HSE06@PBE gives a freestanding sheet of Bi₂Sb₄Te₉ a theoretical lowest direct bandgap of 1.329 eV.
PBE predicts that ordered Si₀.₅Ge₀.₂₅Sn₀.₂₅ (space group Cm, No. 8) (biaxially strained by +0.5% in the (001) plane) has an average volume per atom of 25.4 Å³ per atom.
PET-MAD-S 1.6 (machine-learned potential) predicts that Zr₂CSi (space group Pmm2, No. 25) has an E_form of -0.32 eV atom⁻¹.
LDA predicts that SnPdSc (space group F-43m, No. 216) has a bulk modulus of 114 GPa.
PBE predicts that Ge2Sc2Te5 (space group Cm) has a ρ of 5.461 g cm⁻³, an average nearest-neighbour interatomic distance of 2.842 Å, a unit cell dimension a of 13.31 Å, a length of lattice vector b of 5.942 Å, a lattice parameter c of 9.423 Å and a lattice angle β of the conventional cell of 134.6 deg.
As measured, In0.75Ga0.25P (P63mc) has a band gap of 1.6 eV (nanostructure, 10 K, photoluminescence assigned to band-to-band emission). PBEsol gives In3GaP4 (space group Amm2) a theoretical lowest direct bandgap of 0.543 eV.
r2SCAN predicts that Al₅BN₆ (space group P3m1, No. 156) has a unit cell dimension a of 3.032 Å, a lattice parameter c of 14.62 Å, a ρ of 3.278 g cm⁻³ and an average nearest-neighbour interatomic distance of 1.801 Å.
SevenNet-0 (machine-learned potential) gives Ta₃WCr₂C₆ (space group P3, No. 143) (remark: without LO-TO splitting) an ω_max(Γ) of 756 cm-1.